At the r²SCAN level, sodium mercury fluoride (NaHgF4) (I-4m2) shows a largest atomic magnetic moment of 0.31 μ_B, a μ_0M of 0.00 T and an energy gain of the FM state over the most stable alternative spin configuration of -17 meV per magnetic atom.
In experiments on SiC (P63mc), the volume is 10.34 Å³/atom (diffraction). According to r²SCAN, 2H-silicon carbide (P6_3mc) has a cell volume per atom of 10.3 Å³ per atom.
According to HSE, Li2CaSn (P63mc) has a ΔH_f of -0.52 eV per atom.
At the HSE06+D3 level, Hg2AsBr (Pmma) shows a calculated electronic band gap of 1.21 eV.
According to r²SCAN+rVV10, tantalum dioxychloride (Pnma) has a shear modulus of 28 GPa and a modulus of elasticity of 70 GPa.
According to r²SCAN, HZO (Cmmm) has a calculated density of 7.26 g/cm³ and a cohesive energy of the solid of 7.62 eV per atom.
According to r²SCAN+rVV10, TlSe-type thallium indium disulfide (I4/mcm) (remark: the crystal is unstable) has an energy released on O2 uptake of 4.10 eV per molecule.
At the r²SCAN+rVV10 level, Li5BO4 (Aea2) shows a total magnetic moment per atom of 0.00 μB/atom.
At the r²SCAN+U level, beryllium manganese fluoride (Be2MnF6) (C2/c) shows a cell volume per atom of 11.9 Å³ per atom.
According to HSEsol, Cd2SiTe4 (P-42m) has a cell volume per atom of 32.8 Å³ per atom.
At the r²SCAN level, CaFe2S4 (P21/c) shows a cell volume per atom of 22.6 Å³ per atom.
According to r²SCAN, intermetallic BaCaSn (I4/mmm) has a ΔH_f of -0.69 eV per atom.
According to r²SCAN+rVV10, lanthanum actinium chloride (LaAcCl6) (P-1) has a cell volume per atom of 27.5 Å³ per atom.
At the HSE level, intermetallic CsCaBi (P4/nmm) shows a ΔH_f of -0.84 eV per atom.
At the a Pourbaix diagram (r²SCAN, with tabulated energies of ions and oxides) level, quadruple perovskite Mn4Cu3CaO12 (Im-3) (pH: 14, window: potential) shows a max. ΔG_pbx (pH 14, 0.8 to 1.4 V) of 0.06 eV per atom, a maximum fraction of atoms other than O and H dissolved or released as gas at pH 14 between 0.8 and 1.4 V of 100 % and a volume ratio of oxygen-containing solid products to the parent phase at its least stable potential between 0.8 and 1.4 V at pH 14 of 0.0.
At the r²SCAN level, FeNiP (P21/m) shows a total magnetic moment per atom of 0.00 μB/atom.